Mg2PdSn2 in #141 by mBEEF → density of states within about 0.2 eV of the Fermi energy 0.225 states/eV per atom
Ta2Mo3S10, neutral S-on-Mo antisite (site 3 of 3) in a sheet, 30-atom cell by r2SCAN meta-GGA → WF 5.9 eV
Cu3Al in #194 by r2SCAN meta-GGA → lattice constant a 5.155 Å, unit-cell parameter c 4.190 Å, ρ 7.494 g/cc, mean distance to the closest neighbouring atom 2.563 Å, closest atom–atom distance 2.559 Å
Mg14AgIn in #123, neutral vacancy on the Mg sublattice (site 2 of 5), relative to the pure elements, supercell of 32 atoms by optPBE-vdW → formation energy 0.8 eV
Cu2SnS2Se in #36 by PET-OMAD-S (machine-learned potential) → Hill shear modulus 23.30 GPa, VRH Young's modulus 62.91 GPa, ω_max(Γ) of the simulation cell 333.4 cm⁻¹, Poisson's ratio (Voigt–Reuss–Hill average) 0.350, polycrystalline longitudinal sound velocity 4.388 km s⁻¹, polycrystalline shear wave velocity 2.107 km s⁻¹
SrPt2Ge in #194, (10-10) face, 7.5 Å thick film by PET-MAD-S 1.6 (machine-learned potential) → specific surface energy 1.3 J/m2
Zr4PdAu in #123, neutral vacancy on the Pd sublattice, periodic cell with 24 atoms by r2SCAN meta-GGA → average outward relaxation of the first-neighbor shell around the defect -0.045 Å, largest host-atom relaxation distance 0.045 Å
W4Cr5 in #139 by HISS → calculated VBM–CBM gap 0.0 eV
Mg2Zr2Zn, (001)-oriented slab, film thickness ~10 Å, plane indexed on the ordered lattice, Cd replacing the outermost Mg atoms by r2SCAN meta-GGA → density of states within about 0.2 eV of the Fermi energy 0.624 states/eV per atom
Ir4Ga3Al in P4/mmm, neutral Ir-on-Ga antisite (site 1 of 2), 32-atom cell by r²SCAN+SOC → density of states within about 0.4 eV of the Fermi energy 0.308 states/eV per atom
TiSn4S9Se in #8, free-standing 2D crystal, 1 ML by HSE06+D3(BJ) → valence band maximum below the vacuum level 6.7 eV
CaZnW2O8 in #82 by r2SCAN meta-GGA → conduction-band effective mass 1.02 m_e
Hg4S2SeTe in #25, neutral Hg-on-Te antisite, periodic cell with 32 atoms by r2SCAN meta-GGA → average outward relaxation of the first-neighbor shell around the defect 0.011 Å, largest host-atom relaxation distance 0.842 Å
Ca2Pt3ZnSi4 in #115, neutral vacancy on the Si sublattice (site 3 of 3), periodic cell with 40 atoms by OFR2 → density of states within about 0.4 eV of the Fermi energy 0.380 states/eV per atom
Sn5SiN8 in #166 by HSE06 hybrid DFT → hole effective mass (harmonic mean over directions) 0.762 m_e, Si3N4–Sn3N4 mixing energy (Fd-3m endmembers as reference) 93.47 meV atom⁻¹
Li2HOCl in #99 by rVV10 → conduction-band effective mass 0.50 m_e
Sc2V2GeSi in #99, neutral vacancy on the Sc sublattice (9-fold site), periodic cell with 24 atoms by r2SCAN meta-GGA → average outward relaxation of the first-neighbor shell around the defect -0.015 Å, largest host-atom relaxation distance 0.054 Å
2H-niobium diselenide, W dopant on a Nb site, 1-in-8 replacement by r²SCAN+rVV10 → lattice constant a 3.446 Å, unit-cell parameter c 13.00 Å, average bond length at the dopant site (6 nearest neighbors) 2.552 Å, per-atom volume change ΔV/V0 -0.910 %
SrCaMgAsSb in #36, (100) face, 4.5 Å thick film by GGA-PBEsol → specific surface energy 0.8 J/m2
In3AlO6 in #187 by DFT-LDA → calculated VBM–CBM gap 1.1 eV
YAlC in Cmcm, Ge substituting for Al, 1 in 12 by r2SCAN meta-GGA → lattice constant a 3.397 Å, b-axis lattice constant 11.40 Å, unit-cell parameter c 5.063 Å, average bond length at the dopant site (2 nearest neighbors) 2.071 Å, per-atom volume change ΔV/V0 -0.315 %
Ca3InN3 in #63 by SevenNet-l3i5 (machine-learned potential) → Hill shear modulus 37.80 GPa, VRH Young's modulus 94.40 GPa, Poisson's ratio (Voigt–Reuss–Hill average) 0.249, polycrystalline longitudinal sound velocity 5.463 km s⁻¹, polycrystalline shear wave velocity 3.160 km s⁻¹, Debye temperature (elastic) 403.3 K
Sc5Sb4Se in #71, neutral Se-on-Sb antisite (site 2 of 2), relative to the pure elements, supercell of 30 atoms by HSE06 hybrid DFT (remark: doubtful: it includes the strain energy of another functional's geometry) → formation energy -1.1 eV
Ga7Te10 in #155, Ge dopant on a Te site (site 1 of 5), 1-in-20 replacement by DSH → calculated width of the largest electronic gap close to EF 0.978 eV
ZrSiO4 in I41/amd by r2SCAN meta-GGA → cell volume per atom 11 Å^3/atom; vs experimental value: volume 10.94 Å³/atom (diffraction)
KSnH in #2 by r2SCAN meta-GGA → lattice constant a 4.609 Å, b-axis lattice constant 5.448 Å, unit-cell parameter c 7.148 Å
Li2SiO3 (lithium metasilicate) in #36 by r2SCAN meta-GGA → lattice constant a 9.365 Å, b-axis lattice constant 5.356 Å, unit-cell parameter c 4.642 Å, ρ 2.567 g/cc, mean distance to the closest neighbouring atom 1.718 Å, closest atom–atom distance 1.596 Å; vs experimental value: a = 9.36, b = 5.395, c = 4.675 Å (diffraction, on the paper's own axes), density 2.48 g/cm³
VAu6Cu in #47, Zn dopant on a Cu site, 1-in-4 replacement by r2SCAN meta-GGA → net spin magnetization integrated over the cell 0.000 μ_B, maximum spin magnetic moment on a single atom 2.799 μ_B
In6Al7 in #166, (10-11) face, 14.3 Å thick film by r2SCAN meta-GGA → WF 4.1 eV
La2AgSn2, (100)-oriented slab, thickness: approx. 8 Å, indexing: ordered cell by v2-sregTM → density of states within about 0.2 eV of the Fermi energy 0.772 states/eV per atom
Zr2ZnN in P63/mmc, B substituting for N, 25% B by r2SCAN meta-GGA → density of states within about 0.4 eV of the Fermi energy 0.573 states/eV per atom
L12 TiPt3 in Pm-3m, Na substituting for Pt, 1 in 24 by r²SCAN+SOC → density of states within about 0.4 eV of the Fermi energy 0.735 states/eV per atom